DFT results

Q: What does PET-OMat-S (machine-learned potential) give for AlB₃Sb₄ [C2/m, #12] (remark: doubtful: it includes the strain energy of another functional's geometry)?
A: The energy of formation is 0.43 eV/atom.

Q: What does DFT-r2SCAN give for K₂RbSbCl₆ [Fm3̄m, #225]?
A: The energy of formation is -1.65 eV/atom.

Q: What does rev-vdW-DF2 give for Al2NP [P-6m2]?
A: The energy of formation is 0.06 eV/atom.

Q: What does DFT-r2SCAN give for Cu₂AlGaO₄ [P3̄m1, #164]?
A: The mean electron mass is 0.57 m_e.

Q: What does optB88-vdW give for Mo₂CoNiSi₂ [R3̄m, #166] (under uniaxial strain of +0.75% in the [112̄0] direction)?
A: The density of states within about 0.2 eV of the Fermi level is 0.642 states/eV per atom.

Q: What does rev-vdW-DF2 give for ordered AlSe₀.₇₅S₀.₂₅ [P3m1, #156]?
A: The volume is 24.4 Å³/atom.

Q: What does PET-OMat-S (machine-learned potential) give for hcp Al [P6₃/mmc, #194] (biaxially strained by +1% in the (0001) plane, cell otherwise fixed)?
A: The lowest optical phonon at the zone centre (negative if imaginary) is 104.2 cm⁻¹.

Task: estimate the SevenNet-l3i5 (machine-learned potential) result for hcp Ni [P63/mmc] (remark: without LO-TO splitting).
Answer: top optical phonon 293 cm-1

Q: What does DFT-PBEsol give for MnNiP [P-62m] (+2.4% biaxial strain in the (10-10) plane, other dimensions held)?
A: The mean distance to the nearest neighbour is 2.252 Å, the shortest distance from Ni to its first shell of neighbours is 2.195 Å and the longest distance from Ni to its first shell of neighbours is 2.319 Å.

Q: What does GFN1-xTB (tight binding) give for BN [P-6m2] (+1% biaxial strain in the (0001) plane)?
A: The lowest optical phonon at the zone centre (negative if imaginary) is 12.22 cm⁻¹.

Q: What does MACE-MPA-0 (machine-learned potential) give for MoCo₃Ge₄ [R3, #146] (remark: without LO-TO splitting)?
A: The top optical phonon is 269 cm-1.

Task: estimate the DFT-r2SCAN result for W3MoSi8 [Cmmm] (+1% biaxial strain in the (100) plane).
Answer: lattice constant a 4.525 Å, lattice constant b 7.886 Å, lattice constant c 9.176 Å, density 8.846 g/cm³, mean distance to the nearest neighbour 2.602 Å and shortest distance from W to its first shell of neighbours 2.609 Å

Q: What does DFT-PBE give for GaAl2BN4 [Pmm2]?
A: The density is 4.101 g/cm³ and the mean distance to the nearest neighbour is 1.752 Å.

Q: What does DFT-PBEsol give for Cu2FeSnS4 [Fmm2]?
A: The lattice constant a is 7.601 Å, the lattice constant b is 7.608 Å, the lattice constant c is 10.52 Å, the density is 4.691 g/cm³ and the mean distance to the nearest neighbour is 2.279 Å.
When Cu2FeSnS4 (stannite, I-42m) is measured, the density is 4.4 g/cm³ (average for mineral).

Q: What does DFT-PBE give for Rb₂AuCuO₂ [C2/m, #12] (remark: doubtful)?
A: The hole mass (harmonic mean over directions) is 0.644 m_e.

Task: estimate the DFT-PBEsol result for BAlNP [R3m, #160] (biaxially strained by +2% in the (0001) plane).
Answer: static permittivity 10.1

Q: What does DFT-PBEsol give for LuGaO₃ [Cm, #8]?
A: The shear modulus (Hill average) is 21.68 GPa, the Young's modulus (Hill average) is 55.25 GPa, the Poisson's ratio (Hill average) is 0.274, the longitudinal speed of sound in a polycrystal is 3.418 km/s and the transverse speed of sound in a polycrystal is 1.906 km/s.

Q: What does DFT-PBE give for TiWO₅ [Pmc2₁, #26] (+1.5% shear deformation between [001] and [010]) (remark: doubtful: the cell may not be fully relaxed)?
A: The hole mass (harmonic mean over directions) is 1.736 m_e.

Q: What does PBEsol+D3(BJ) give for InGaAlP₃ [Cm, #8]?
A: The calculated smallest direct gap is 1.572 eV.

Q: What does HSE06@PBE give for Na5LiSe3 [P-62m] (at 2 GPa)?
A: The calculated band gap is 1.79 eV.

Q: What does PBE0@PBE give for LaYAl₂O₆ [R32, #155] (biaxially strained by +1.5% in the (101̄0) plane) (remark: doubtful: the cells may differ in a second way, such as a distortion that only some of them made, so their differences needn't come from the stated change)?
A: The calculated smallest direct gap is 6.914 eV.

Q: What does DFT-PBE give for NiCu₇ [Cmmm, #65] (at a pressure of 8 GPa)?
A: The lattice constant a is 5.056 Å, the lattice constant b is 7.082 Å, the lattice constant c is 5.056 Å, the density is 9.237 g/cm³, the mean distance to the nearest neighbour is 2.513 Å and the shortest distance from Ni to its first shell of neighbours is 2.511 Å.

Task: estimate the DFT-PBEsol result for VMoN₂ [P6̄m2, #187] (biaxially strained by -1% in the (0001) plane).
Answer: density of states within about 0.2 eV of the Fermi level 0.502 states/eV per atom, energy relative to the unstrained cell 4.167 meV/atom and mean in-plane stress, positive in tension -7.440 GPa

Task: estimate the DFT-PBEsol result for rock-salt MgTe.
Answer: volume 25.8 Å³/atom
Experiment gives MgTe (P63mc) a volume of 32.42 Å³/atom (diffraction).

Task: estimate the DFT-r2SCAN result for a 2D slab of TaMoS₄ (isotropic in-plane strain of +1.6%).
Answer: density of states within about 0.2 eV of the Fermi level 0.373 states/eV per atom

Q: What does optB88-vdW give for IrMoO₅ [Pmma, #51] (+1.2% shear deformation between [001] and [010])?
A: The density of states within about 0.4 eV of the Fermi level is 0.401 states/eV per atom, the energy relative to the unstrained cell is 0.343 meV/atom and the shear stress is 0.776 GPa.

Task: estimate the optB88-vdW result for a 2D slab of ordered Hf₀.₅Ti₀.₅S₂ (same cell size and shape as HfTiSe₄).
Answer: electron affinity 5.99 eV

Q: What does MACE-MPA-0+D3(BJ) (machine-learned potential) give for ordered HgSe₀.₅Te₀.₅ [R3m, #160] (biaxially strained by +3% in the (101̄0) plane)?
A: The energy relative to the unstrained cell is 9.773 meV/atom and the mean in-plane stress, positive in tension is 1.610 GPa.

Task: estimate the DFT-PBE result for ordered Sn₀.₀₆₂₅Si₀.₄₃₇₅Ge₀.₅ [Cm, #8] (biaxially strained by -1.2% in the (100) plane).
Answer: lattice constant a 13.35 Å, lattice constant b 3.961 Å, lattice constant c 13.74 Å, density 4.160 g/cm³, mean distance to the nearest neighbour 2.417 Å and shortest distance from Ge to its first shell of neighbours 2.375 Å

Task: estimate the DFT-HSE06 result for InAlO₃ [R3c, #161].
Answer: calculated smallest direct gap 4.101 eV

Task: estimate the rev-vdW-DF2 result for MnP-type FeAs.
Answer: net moment 0.00 μB/atom

Task: estimate the DFT-r2SCAN result for HgAlGaSe₄ [I4̄, #82].
Answer: energy of formation -0.72 eV/atom